Calculated properties

Compound; Symmetry; System; experiment; Theory; Remark; Result
Hf3Zn2CdGa6; C2/m; -; -; PBEsol; -; "N(E) within ~0.4 eV of EF 0.291 states/eV per atom; Voigt–Reuss–Hill shear modulus 63.98 GPa; polycrystalline Young's modulus (Hill) 161.2 GPa; maximum phonon frequency at Γ (simulation cell) 214.3 cm^-1; mixing energy relative to HfZnGa₂ and HfCdGa₂ in the P4/mmm structure 9.113 meV/atom; VRH Poisson's ratio 0.260"
VCr7; Pm-3; -; -; HISS; -; "N(E) within ~0.4 eV of EF 0.512 states/eV per atom; maximum phonon frequency at Γ (simulation cell) 379.5 cm^-1; mixing enthalpy (reference states: Cr and V, both in space group Pm3̄n) -4.835 meV/atom"
Nb₄S₃Se₅; P3m1; -; -; GFN1-xTB (tight binding); -; N(E) within ~0.4 eV of EF 1.115 states/eV per atom
AlGa₃Pt₄; Im3̄m; -; -; vdW-DF3-opt2; -; "N(E) within ~0.4 eV of EF 0.417 states/eV per atom; maximum phonon frequency at Γ (simulation cell) 225.1 cm^-1"
Mn4Pd4BiSb3; P-43m; -; -; r2SCAN; doubtful; N(E) within ~0.4 eV of EF 0.308 states/eV per atom
Al₆CoNi₃Ti₂; I4mm; -; -; LDA; -; N(E) within ~0.4 eV of EF 0.643 states/eV per atom
AlCu; P2/m; -; -; LDA; -; N(E) within ~0.4 eV of EF 0.269 states/eV per atom
Gd₃OZr; P4̄m2; -1.5% uniaxial strain along [001]; -; r2SCAN; doubtful: the cells may be in different spin or electronic states, so their differences needn't come from the stated change; "N(E) within ~0.4 eV of EF 0.920 states/eV per atom; largest local spin magnetic moment μ_spin 7.138 Bohr magnetons; strain-induced change in total energy 12.21 meV/atom; uniaxial stress (tension positive) -0.661 GPa"
Hf3NbAl2; C2/m; -; -; PBEsol; -; N(E) within ~0.4 eV of EF 0.796 states/eV per atom
La₃Ni₄Y; Cm; -; -; PBEsol; -; "N(E) within ~0.4 eV of EF 0.809 states/eV per atom; Voigt–Reuss–Hill shear modulus 18.98 GPa; polycrystalline Young's modulus (Hill) 52.05 GPa; maximum phonon frequency at Γ (simulation cell) 155.8 cm^-1; mixing energy relative to LaNi and YNi in the Cmcm structure 5.010 meV/atom; VRH Poisson's ratio 0.372"
MoCo; P4/mmm; -; -; WC; -; N(E) within ~0.4 eV of EF 0.813 states/eV per atom
TiZn; P4/mmm; -; -; LDA; -; "N(E) within ~0.4 eV of EF 1.063 states/eV per atom; largest local spin magnetic moment μ_spin 0.000 Bohr magnetons"
FeMnSi₈; Cmmm; -; -; LDA; -; "N(E) within ~0.4 eV of EF 0.485 states/eV per atom; electron spin polarization in an energy window around EF -3.16 %; largest local spin magnetic moment μ_spin 0.209 Bohr magnetons"
AlB2-type B₂Mn; -; +1.5% uniaxial strain along [1-100]; unstrained B2Mn (P6/mmm): ordered moment = 2.6 μB (for Mn, by neutron diffraction); PBEsol; -; "N(E) within ~0.4 eV of EF 0.268 states/eV per atom; maximum phonon frequency at Γ (simulation cell) 892.0 cm^-1; largest local spin magnetic moment μ_spin 2.142 Bohr magnetons; strain-induced change in total energy 2.715 meV/atom; uniaxial stress (tension positive) 7.866 GPa"
Mn₃MoS₈; R3̄m; -; -; HSE06; -; "N(E) within ~0.4 eV of EF 0.210 states/eV per atom; electron spin polarization in an energy window around EF 99.08 %; largest local spin magnetic moment μ_spin 3.534 Bohr magnetons"
L12 Pd₃Pt; -; -; -; TPSS; -; N(E) within ~0.4 eV of EF 1.633 states/eV per atom